Task: estimate the DFT-PBE result for Ba2ZrTiO6 (space group P4/mmm) (-1.5% biaxial strain in the (110) plane).
Answer: a 5.802 Å, lattice parameter c 4.088 Å, density 6.152 g/cm^3, mean nearest-neighbor separation 2.180 Å, smallest first-neighbour distance of titanium 1.959 Å and first-shell Ti bond distance (max.) 2.044 Å

Q: What does DFT-PBE give for ScCr4As2 (space group P42/mnm)?
A: The a is 6.984 Å and the lattice parameter c is 4.024 Å.

Q: What does DFT-PBE give for Pt3PdSi4 (space group Pm)?
A: The a is 5.648 Å, the b lattice parameter is 3.592 Å, the lattice parameter c is 6.031 Å, the density is 10.91 g/cm^3, the mean nearest-neighbor separation is 2.442 Å and the angle β between the conventional lattice vectors a and c is 90.10 deg.

Q: What does DFT-PBE give for Al2Cu (space group P-3m1) (+2.4% biaxial strain in the (0001) plane)?
A: The a is 2.928 Å, the lattice parameter c is 6.174 Å, the density is 4.258 g/cm^3, the mean nearest-neighbor separation is 2.577 Å, the smallest first-neighbour distance of copper is 2.577 Å and the first-shell Cu bond distance (max.) is 2.928 Å.
In the lab, unstrained Al2Cu (I4/mcm) shows a density of 4.35 g/cm³.

Task: estimate the PBE+D3(BJ) result for NbMoS4 (space group P-6m2) (ε_[11-20] = +1.5%, uniaxial).
Answer: a 3.225 Å, lattice parameter c 11.94 Å, density 4.851 g/cm^3, mean nearest-neighbor separation 2.427 Å, smallest first-neighbour distance of niobium 2.446 Å and first-shell Nb bond distance (max.) 2.455 Å

Task: estimate the DFT-PBEsol result for Bi-IV (under biaxial strain of +1.6% in the (001) plane).
Answer: a 11.52 Å, b lattice parameter 6.770 Å, lattice parameter c 6.462 Å, density 11.01 g/cm^3, mean nearest-neighbor separation 3.300 Å and smallest first-neighbour distance of bismuth 3.268 Å
In experiments on Bi (Cmce), a = 4.53, c = 4.87 Å (film, 1 layer, 295 K, STM, on the paper's own axes). In experiments on unstrained Bi (rhombohedral, R-3m), the density is 9.78 g/cm³ (293 K).

Task: estimate the DFT-PBEsol result for NaCdO2 (space group R-3m).
Answer: a 3.285 Å, lattice parameter c 16.38 Å, density 5.446 g/cm^3 and mean nearest-neighbor separation 2.296 Å

Q: What does PBE+U give for CsRb2Fe2F7 (space group I4/mmm)?
A: The a is 4.352 Å and the lattice parameter c is 22.17 Å.

Q: What does DFT-PBEsol give for a sheet of In2Ga2Se3Te?
A: The a is 3.919 Å, the b lattice parameter is 6.807 Å, the mean nearest-neighbor separation is 2.525 Å, the vertical height h between the lowest and highest atoms is 5.306 Å, the smallest first-neighbour distance of tellurium is 2.624 Å and the first-shell Te bond distance (max.) is 2.794 Å.

Task: estimate the DFT-PBEsol result for PdSeS (space group P21/c) (under biaxial strain of -2.4% in the (010) plane).
Answer: a 5.534 Å, b lattice parameter 8.083 Å, lattice parameter c 5.442 Å, density 5.934 g/cm^3, mean nearest-neighbor separation 2.263 Å and smallest first-neighbour distance of palladium 2.300 Å

Q: What does DFT-r2SCAN give for WMo6C7 (space group P-6m2) (under biaxial strain of -1.6% in the (11-20) plane)?
A: The a is 2.887 Å, the lattice parameter c is 19.46 Å, the density is 9.844 g/cm^3, the mean nearest-neighbor separation is 2.169 Å, the smallest first-neighbour distance of carbon is 2.168 Å and the first-shell C bond distance (max.) is 2.188 Å.

Task: estimate the DFT-PBEsol result for TaNbC (space group P3m1).
Answer: a 3.102 Å, lattice parameter c 4.933 Å, density 11.55 g/cm^3 and mean nearest-neighbor separation 2.178 Å

Task: estimate the PBE+U result for Li4In3CoO8 (space group C2/m).
Answer: a 10.78 Å, b lattice parameter 6.389 Å, lattice parameter c 5.169 Å and angle β between the conventional lattice vectors a and c 104.7 deg

Q: What does DFT-PBEsol give for Sn3N4 (space group P31c)?
A: The a is 9.106 Å, the lattice parameter c is 6.590 Å, the density is 5.785 g/cm^3, the mean nearest-neighbor separation is 2.030 Å, the smallest first-neighbour distance of tin is 2.025 Å and the first-shell Sn bond distance (max.) is 2.060 Å.
As measured, Sn3N4 (γ, spinel, Fd-3m) has a density of 7.42 g/cm³.

Q: What does DFT-PBE give for beta-Ag3VO4 (under an applied pressure of 4 GPa)?
A: The a is 4.958 Å, the lattice parameter c is 9.749 Å, the density is 6.077 g/cm^3, the mean nearest-neighbor separation is 1.947 Å and the mean distance d_avg of the 4 nearest atoms from the Ag site is 2.299 Å.

Task: estimate the DFT-r2SCAN result for InGa2Al2As5 (space group Cm) (+1% biaxial strain in the (001) plane).
Answer: a 13.61 Å, b lattice parameter 4.109 Å, lattice parameter c 9.968 Å, density 4.699 g/cm^3, mean nearest-neighbor separation 2.478 Å and smallest first-neighbour distance of gallium 2.451 Å

Q: What does DFT-PBE give for HfVOs4 (space group P63/mmc)?
A: The a is 5.146 Å and the lattice parameter c is 16.88 Å.

Task: estimate the DFT-PBE result for Ge (space group P43212) (+1.5% uniaxial strain along [110]).
Answer: a 6.048 Å, lattice parameter c 7.144 Å, density 5.540 g/cm^3, mean nearest-neighbor separation 2.526 Å, smallest first-neighbour distance of germanium 2.524 Å and first-shell Ge bond distance (max.) 2.557 Å
In the lab, Ge (γ, tP12, P43212) shows a density of 5880 kg/m³ (metastable, decompressed from high pressure). In the lab, unstrained Ge (γ, tP12, P41212) shows a = 5.93, c = 6.98 Å (metastable, decompressed from β-Ge).

Task: estimate the DFT-PBEsol result for CoPd3Ni2 (space group Amm2).
Answer: a 4.297 Å, b lattice parameter 2.644 Å, lattice parameter c 13.45 Å, density 10.77 g/cm^3, mean nearest-neighbor separation 2.541 Å and smallest first-neighbour distance of palladium 2.526 Å

Task: estimate the DFT-PBEsol result for PdNi3GeSi3 (space group Pm) (-1.5% biaxial strain in the (100) plane).
Answer: a 5.383 Å, b lattice parameter 3.320 Å, lattice parameter c 5.672 Å, density 7.197 g/cm^3, mean nearest-neighbor separation 2.309 Å and smallest first-neighbour distance of germanium 2.289 Å

Q: What does DFT-r2SCAN give for Sr3ZrHf2O9 (space group P4/mmm) (under biaxial strain of -0.75% in the (110) plane)?
A: The a is 4.116 Å, the lattice parameter c is 12.27 Å, the density is 6.831 g/cm^3, the mean nearest-neighbor separation is 2.217 Å, the smallest first-neighbour distance of strontium is 2.892 Å and the first-shell Sr bond distance (max.) is 2.929 Å.

Task: estimate the DFT (LDA) result for Pb2AlNbO6 (space group P4/mmm) (+0.5% biaxial strain in the (001) plane).
Answer: a 3.934 Å, lattice parameter c 7.706 Å, density 8.774 g/cm^3, mean nearest-neighbor separation 2.067 Å, smallest first-neighbour distance of aluminum 1.891 Å and first-shell Al bond distance (max.) 1.967 Å

Q: What does r2SCAN+D3(BJ) give for AlBN2 (space group Pmm2) (under an applied pressure of 3 GPa)?
A: The a is 2.736 Å, the b lattice parameter is 6.367 Å, the lattice parameter c is 9.911 Å, the density is 2.532 g/cm^3, the mean nearest-neighbor separation is 1.538 Å and the smallest first-neighbour distance of boron is 1.411 Å.

Q: What does DFT-PBEsol give for NiS (space group Fm-3m)?
A: The a is 4.656 Å, the density is 5.972 g/cm^3, the mean nearest-neighbor separation is 2.328 Å, the smallest first-neighbour distance of nickel is 2.328 Å and the first-shell Ni bond distance (max.) is 2.328 Å.
As measured, NiS (millerite, R3m) has a density of 5.374 g/cm³ (from unit cell).

Q: What does rev-vdW-DF2 give for TiMoTe4 (space group C2/m)?
A: The a is 28.07 Å, the b lattice parameter is 3.593 Å, the lattice parameter c is 6.332 Å, the density is 6.979 g/cm^3, the mean nearest-neighbor separation is 2.744 Å and the angle β between the conventional lattice vectors a and c is 102.8 deg.

Task: estimate the DFT-PBEsol result for FePtNi6 (space group P4/mmm).
Answer: a 3.549 Å, lattice parameter c 7.073 Å, density 11.24 g/cm^3, mean nearest-neighbor separation 2.466 Å, smallest first-neighbour distance of nickel 2.452 Å and first-shell Ni bond distance (max.) 2.560 Å

Q: What does DFT-PBEsol give for LaY3N4 (space group Cmmm) (-1% biaxial strain in the (001) plane)?
A: The a is 6.957 Å, the b lattice parameter is 9.821 Å, the lattice parameter c is 3.523 Å, the density is 6.369 g/cm^3, the mean nearest-neighbor separation is 2.435 Å and the smallest first-neighbour distance of nitrogen is 2.405 Å.

Q: What does DFT (LDA) give for NaSnP (space group P63mc)?
A: The a is 3.828 Å, the lattice parameter c is 11.39 Å, the density is 3.969 g/cm^3 and the mean nearest-neighbor separation is 2.681 Å.
Experiment gives it a = 3.882, c = 11.68 Å (298 K, powder XRD).

Q: What does DFT-PBEsol give for high-temperature gamma-Na2Si2O5?
A: The a is 12.32 Å, the lattice parameter c is 7.014 Å, the density is 2.272 g/cm^3 and the mean nearest-neighbor separation is 1.776 Å.
Experiment gives Na2Si2O5 (I41/a) a = 11.869, c = 7.176 Å (diffraction). Experiment gives Na2Si2O5 (natrosilite (β), P21/c) a density of 2.51 g/cm³ (calculated from X-ray cell).

Q: What does DFT-r2SCAN give for face-centered cubic Pt (under an applied pressure of 3 GPa)?
A: The a is 3.929 Å, the density is 21.36 g/cm^3, the mean nearest-neighbor separation is 2.778 Å, the smallest first-neighbour distance of platinum is 2.778 Å, the first-shell Pt bond distance (max.) is 2.778 Å and the volumetric change is -1.059 %.
Experimentally, Pt (fcc, Fm-3m) at ambient pressure has a = 3.92 Å. Experimentally, Pt (native platinum, Fm-3m) at ambient pressure has a density of 21.45 g/cm³.

Task: estimate the DFT-PBE result for Ti2HfCN2 (space group Immm) (under an applied pressure of 12 GPa).
Answer: a 3.053 Å, b lattice parameter 4.368 Å, lattice parameter c 9.137 Å, density 8.566 g/cm^3, mean nearest-neighbor separation 2.148 Å and smallest first-neighbour distance of titanium 2.137 Å

Q: What does DFT-PBEsol give for In2GaAlP4 (space group Cm)?
A: The a is 26.22 Å, the b lattice parameter is 4.001 Å, the lattice parameter c is 6.941 Å, the density is 4.123 g/cm^3, the mean nearest-neighbor separation is 2.404 Å and the angle β between the conventional lattice vectors a and c is 95.09 deg.